DFT results

Formula  Symmetry  observed  Theory  Cell volume per atom [Å^3/atom]
rhombohedral hexaiododisilane (SiI₃)  R3̄  volume 40.90 Å³/atom (173 K, diffraction)  PBEsol+D3  38.4